First-principles data

DFT (PBEsol) gives fcc Ni a bulk modulus B of 228 GPa. As measured, it has a bulk modulus of 177.3 GPa (fcc).
DFT (PBEsol) predicts that Lu3ScAg4 [Im-3m] has a density of states at the Fermi level of 0.593 states/eV per atom.
PW91 predicts that a two-dimensional crystal of In4S3Te (ε_biax = +2% in plane) has a calculated energy gap of 1.66 eV.
DFT-LDA predicts that orthorhombic NbO5Ta [Pmn2_1] (remark: doubtful: it includes the strain energy of another functional's geometry) has a ΔH_f of -3.08 eV/atom.
HSE03 predicts that a two-dimensional crystal of AsSe3Sn (uniaxially strained in-plane by +1.2%, normal to a shortest lattice vector) (remark: doubtful: the k-points may have missed a band edge, or a crossing of bands) has a conduction band minimum below the vacuum level of 4.42 eV.
optB88-vdW gives tetragonal FeSe [P4/nmm] (under uniaxial strain of +1.5% in the [110] direction) (remark: doubtful) a mean atomic volume of 18.2 Å³ per atom. Measurements on unstrained FeSe (P4/nmm) find a volume of 19.65 Å³/atom (293 K, diffraction).
GFN1-xTB (tight binding) gives Ga3SbN4 [P-43m] (remark: doubtful: the cell is unstable against strain in DFT) an elastic constant C11 of 134.1 GPa, an elastic constant C12 of 82.78 GPa and an elastic constant C44 of -45.62 GPa.
DFT (PBE) gives a two-dimensional crystal of Bi2OSe2 (constrained to the Bi2OS2 lattice) an ionization energy of 5.34 eV.
SCAN predicts that rhombohedral CoNi2Ru2Si10 [R3m] (under 12 GPa pressure) has a density of states within about 0.4 eV of the Fermi energy of 0.287 states/eV per atom.
DFT (PBE) gives monoclinic MgO10P2Ti2 [P2_1/c] a hole effective mass (harmonic mean over directions) of 2.760 m₀.
DFT (PBEsol) predicts that tetragonal Ba2O6SnTa [P4/mmm] (+2.4% isotropic strain within the (001) plane) has a mean atomic volume of 15.0 Å³ per atom.
DFT (PBE) gives orthorhombic N3Nb2V [Pmn2_1] a unit-cell edge length a of 2.906 Å, a length of lattice vector b of 8.424 Å, a c lattice constant of 5.014 Å, a ρ of 7.544 g/cm^3 and a nearest-neighbor distance averaged over all atoms of 2.155 Å.
optB88-vdW predicts that a sheet of InS has a lowest zone-center optical phonon frequency (negative if imaginary) of 40.81 cm^-1.
AM05 gives orthorhombic AlTa [Cmmm] a density of states within about 0.2 eV of the Fermi energy of 0.366 states/eV per atom and an average band velocity magnitude at E_F of 5.685 10⁵ m/s.
r2SCAN meta-GGA predicts that hexagonal Co3Mo [P-6m2] has a calculated energy gap of 0.00 eV.
DFT (PBE) gives LiMg2Tl [Fm-3m] a ρ of 5.034 g/cm^3, a nearest-neighbor distance averaged over all atoms of 3.031 Å, a unit-cell edge length a of 7.000 Å and a Tl-site bond length averaged over the 8 nearest neighbours of 3.031 Å. As measured, LiMg2Tl (Fm-3m) has a = 6.837 Å (diffraction).
rigid-ion Morse (force field) predicts that cubic GeO4Ti [F-43m] (-1.5% isotropic strain within the (001) plane) has a mean atomic volume of 21.8 Å³ per atom.
rVV10 predicts that PdPtTe4O10 [P-1] has a ρ of 6.612 g/cm^3, a nearest-neighbor distance averaged over all atoms of 1.958 Å, a unit-cell edge length a of 5.573 Å, a length of lattice vector b of 6.822 Å, a c lattice constant of 7.495 Å and a Te-site bond length averaged over the 3 nearest neighbours of 1.948 Å.
MACE-MPA-0 (machine-learned potential) predicts that monoclinic GeSn7 [Cm] has a bulk modulus B of 40 GPa.
DFT (PBE) predicts that orthorhombic NiO2Sr [Pnma] has a density of states within about 0.4 eV of the Fermi energy of 0.456 states/eV per atom, a spin polarisation in the vicinity of the Fermi level of -40.17 % and a largest local magnetic moment (spin contribution) of 1.105 μ_B.
DFT (PBE) gives orthorhombic MoNbO8V2 [Cmmm] (-2% isotropic strain within the (100) plane) a unit-cell edge length a of 6.677 Å, a length of lattice vector b of 6.628 Å, a c lattice constant of 5.703 Å, a ρ of 5.510 g/cm^3, a nearest-neighbor distance averaged over all atoms of 1.938 Å and a shortest O–neighbor distance in the first coordination shell of 1.904 Å.
DFT (PBEsol) gives AgMnO2 [Cmcm] (+1% biaxial strain in the (001) plane) a maximum first-shell bond length around silver of 2.074 Å and a strain perpendicular to the (001) plane of -0.580 %.
r2SCAN+rVV10 gives rhombohedral AsScSe2Te [R3m] (constrained to the ScSbSe2Te lattice) (remark: without LO-TO splitting) a top zone-centre optical mode of 250 cm^-1.
vdW-DF-cx predicts that monoclinic BaO6SrTi2 [Pm] (+1.6% (100) biaxial strain, out-of-plane dimension fixed) has a calculated energy gap of 1.97 eV. As measured, Ba0.5Sr0.5TiO3 (alloy, Pm-3m) has an optical gap of 3.05 eV (film, spin-coated at 5500 rpm on Si, annealed at 850 C, Tauc plot from reflectance).
DFT (PBEsol) predicts that Ti2InC [P63/mmc] (+0.75% biaxial strain in the (11-20) plane) has a mean atomic volume of 14.8 Å³ per atom.
PET-MAD-S 1.6 (machine-learned potential) predicts that rhombohedral Cd5STe4 [R3m] has a mean atomic volume of 33.1 Å³ per atom.
PET-MAD-S 1.6 (machine-learned potential) gives trigonal C3Nb2Zr [P-3m1] a mean atomic volume of 11.8 Å³ per atom.
DFT (PBE) gives rhombohedral O4SiSn [R-3m] a calculated E_g (direct) of 2.594 eV.
HSE06 hybrid DFT gives tetragonal ClGd2I2N [P-4m2] a calculated energy gap of 1.02 eV.
PET-OMat-S+D3(BJ) (machine-learned potential) gives B20 CoGe [P2_13] a mean atomic volume of 12.0 Å³ per atom.
r2SCAN+rVV10 gives orthorhombic MoN2Nb [Imm2] a density of states within about 0.2 eV of the Fermi energy of 0.361 states/eV per atom.
PET-OMAD-S (machine-learned potential) predicts that tetragonal O2Zr has a bulk modulus B of 183 GPa. In the lab, O2Zr (O2Zr type, 7-coordinated, P21/c) shows a bulk modulus of 210 GPa.